According to DFT (PBEsol), a (101) slab of tetragonal PtO in P42/mmc, No. 131 (8.0 Å thin film) has a mean nearest-neighbor separation of 1.999 Å, an extent of the slab's atomic coordinates along the surface normal of 6.561 Å and a shortest interatomic distance d_min of 1.958 Å.
At the PBE0@PBE level, the (110) surface of α-SnS in Pnma (3.8 Å film) shows an electron affinity of 3.7 eV. Experiment gives SnS (Pnma) an electron affinity of 3.65 eV (single crystal, 300 K, XPS and IPES).
According to DFT (PBE), the (11-20) surface of CuPt-ordered InGaP2 in R3m (8.1 Å film) has an electron affinity of 3.9 eV.
According to DFT (LDA), 211 MAX phase AlZr2C has a ΔH_f of -0.7 eV per atom.
At the DFT (PBEsol) level, a (10-10) slab of trigonal Pb3S2Se in P-3m1, No. 164 (3.7 Å thin film) shows an electron affinity of 3.7 eV.
According to DFT (LDA), B2 FeCo in Pm-3m, No. 221 has an electronic DOS in a window of about ±0.2 eV centered on the Fermi energy of 0.922 states/eV per atom, a Fermi-surface average of v_F of 3.464 10⁵ m/s, an electron spin polarization in an energy window around E_F of -66.28 % and a largest local spin magnetic moment μ_spin of 2.632 μ_B. As measured, FeCo (Pm-3m) has an ordered moment of 3 μB (CuZn type, for Fe, ordered state).
At the DFT (PBEsol) level, a (11-20) slab of trigonal FeMnTe2 in P-3m1, No. 164 (6.1 Å thin film) shows a workfunction of 4.4 eV.
At the LAK level, cubic AuLi2Ge in F-43m, No. 216 shows an electronic DOS in a window of about ±0.4 eV centered on the Fermi energy of 0.233 states/eV per atom.
At the MACE-MPA-0 (machine-learned potential) level, RbK2AgCr2O8 in P-3m1 shows an elastic stiffness constant C11 of 39.12 GPa, an elastic stiffness constant C12 of 25.73 GPa, an elastic stiffness constant C13 of 18.79 GPa, an elastic stiffness constant C33 of 57.96 GPa, an elastic stiffness constant C44 of -8.04 GPa and a highest phonon frequency at q = 0 for the cell used in the calculation of 937.1 cm⁻¹.
According to DFT (r2SCAN), the (100) surface of Ru3Pt in Imm2 (4.1 Å film) has a mean nearest-neighbor separation of 2.467 Å, an extent of the slab's atomic coordinates along the surface normal of 2.875 Å and a shortest interatomic distance d_min of 2.366 Å.
According to DFT (PBE), tetragonal PbTiBa2O6 in P4mm, No. 99 has a bulk elastic modulus of 103 GPa.
At the DFT (PBEsol) level, the (001) surface of ZnWO4 in P2/c (9.9 Å film) shows a VBM depth below vacuum of 7.8 eV.
According to DFT (PBE), monoclinic TiGeSi in C2/c, No. 15 has a unit-cell parameter a of 4.933 Å, a b-axis lattice constant of 8.467 Å, a unit-cell parameter c of 4.995 Å, a ρ_calc of 5.431 g cm⁻³, a mean nearest-neighbor separation of 2.588 Å and a lattice parameter β (conventional cell) of 119.4 °.
At the r2SCAN+D4 level, a (11-20) slab of rhombohedral MgBaC2O6 in R-3m, No. 166 (10.1 Å thin film) shows an electron affinity of 2.4 eV.
At the PBE0@PBE level, P substituting for As (site 1 of 5) in Ga3Al2As5 in R3m (1 in 20) shows a computed widest DOS gap near the Fermi level E_F of 2.328 eV and a computed gap between the highest occupied and lowest unoccupied levels of 2.328 eV. In experiments on Al0.40Ga0.60As (alloy, F-43m), the band gap is 1.92 eV (film, 296 K, band-edge photoluminescence peak energy, composition by AES).
At the MACE-MPA-0 (machine-learned potential) level, orthorhombic Ga2In4P3Sb3 in Pmm2, No. 25 shows a ΔH_f of -0.2 eV per atom.
According to HSE06@PBE, Na2Zn2S3 in P21/c has a computed minimum direct band gap of 3.215 eV. In experiments on Na2Zn2S3 (C2/c), the band gap is 3.6 eV (powder, diffuse reflectance).
According to DFT (PBEsol), a (010) slab of orthorhombic PtRhO4 in Cmmm, No. 65 (9.6 Å thin film) has an electronic DOS in a window of about ±0.2 eV centered on the Fermi energy of 0.577 states/eV per atom.
At the DFT (r2SCAN) level, orthorhombic ordered Si0.5Ge0.5 in Ama2, No. 40 shows a ΔH_f of 0.0 eV per atom.
According to DFT (PBEsol), a (100) slab of β-CrCsCl3 (18.6 Å thin film) (remark: not the ground state) has a VBM depth below vacuum of 3.1 eV.
At the DFT (PBE) level, a (110) slab of LiSi2N3 (roughly 9 angstroms thick, using the ordered phase's crystallographic axes, outermost lithium atoms replaced by copper) shows an electron affinity of 2.7 eV.
According to PET-MAD-S 1.6 (machine-learned potential), orthorhombic Sc2InYN4 in Pmm2, No. 25 has a bulk elastic modulus of 179 GPa.
According to HSE06@PBE, the (11-20) surface of MgZn3S4 in P3m1 (5.7 Å film) has a computed bandgap energy of 4.0 eV. When Zn0.75Mg0.25S (alloy, P63mc) is measured, the band gap is 3.95 eV (film, 300 K, optical transmission).
At the DFT (PBE) level, a neutral Al antisite on the Mo site (site 1 of 2) in tetragonal Al2Fe3Mo3C2 in P-4m2, No. 115 (30-atom host supercell) shows a mean radial displacement of the defect's first coordination shell (positive outward) of -0.051 Å and a max. displacement of host atoms of 0.091 Å.